Task: estimate the GGA-PBEsol result for Hf3ZrSi4Se2S2 (I4mm).
Answer: average volume per atom 17.0 Å³ per atom

Task: estimate the GGA-PBE result for neutral antisite Si on the Ni sublattice (Si_Ni) (site 2 of 4) in monoclinic Ni5 Pt3 Si8 (Cm) (32-atom supercell).
Answer: density of states N(E) averaged over approximately E_F ± 0.4 eV 0.305 states/eV per atom

Q: What does r2SCAN+SOC give for tetragonal Si2 Th3 (101) (P4/mbm) (film 5.4 angstroms in thickness) (remark: doubtful: it includes the strain energy of another functional's geometry)?
A: The surface energy σ is 1.59 J/m2.

Q: What does HSE06@PBE give for α-cristobalite SiO2 (P41212)?
A: The theoretical lowest direct band-gap energy E_dir is 7.373 eV.
In experiments on SiO2 (P42/mnm), the optical gap is 8.75 eV (single crystal, 290 K, optical absorption threshold).